{"compound": "Zr3Sn3N8", "space_group": "R3", "method": "PET-OMat-S (machine-learned potential)", "volume [Å³ per atom]": 15.9}
{"compound": "Cd5HgSe6", "space_group": "P3m1", "method": "PBEsol", "volume [Å³ per atom]": 28.3}
{"compound": "MgZnPI", "space_group": "P3m1", "method": "PBEsol", "hole mass (harmonic mean over directions) [m_e]": 0.506, "shear modulus (Hill average) [GPa]": 11.25, "Young's modulus (Hill average) [GPa]": 30.09, "elastic constant C11 [GPa]": 65.75, "elastic constant C12 [GPa]": 39.14}
{"compound": "Hg₂SSe", "space_group": "P3m1", "system": "under uniaxial strain of +2% in the [0001] direction", "method": "PBEsol", "volume [Å³ per atom]": 27.4}
{"compound": "scandium orthoaluminate (ScAlO₃)", "space_group": "R32", "method": "LDA", "density [g/cm³]": 4.058, "mean distance to the nearest neighbour [Å]": 1.940, "lattice constant a [Å]": 5.028, "lattice constant c [Å]": 13.45, "mean distance from the Sc site to its 6 nearest neighbours [Å]": 2.088, "experiment": "ScAlO3 (perovskite, Pnma): density 4.28 g/cm³"}
{"compound": "rutile hafnium(IV) oxide", "method": "HSE06", "calculated band gap [eV]": 5.61, "experiment": "HfO2 (monoclinic, P21/c): band gap 5.8 eV"}
{"compound": "cubic cesium cadmium trichloride", "method": "HSE06", "calculated smallest direct gap [eV]": 3.707, "experiment": "CsCdCl3 (P63/mmc): optical gap 4.75 eV (optical absorption)"}
{"compound": "GeSiO₄", "space_group": "I4̄", "system": "+2.25% (001) biaxial strain", "method": "LDA", "volume [Å³ per atom]": 15.3}
{"compound": "MnFe3N", "space_group": "P4/mmm", "method": "LDA", "net moment [μB per atom]": 1.80}
{"compound": "Ag₂GaAlS₄", "space_group": "I4̄", "method": "r2SCANh+D4", "calculated band gap [eV]": 2.65}
{"compound": "epsilon-niobium(III) nitride", "space_group": "P6₃/mmc", "system": "initial space group P63/mmc, form 1", "method": "PBEsol", "calculated band gap [eV]": 0.00, "experiment": "NbN (phase not stated): band gap 0 eV (a metal, no gap)"}
{"compound": "zincblende aluminum monophosphide", "space_group": "F4̄3m", "method": "LDA", "volume [Å³ per atom]": 20.0}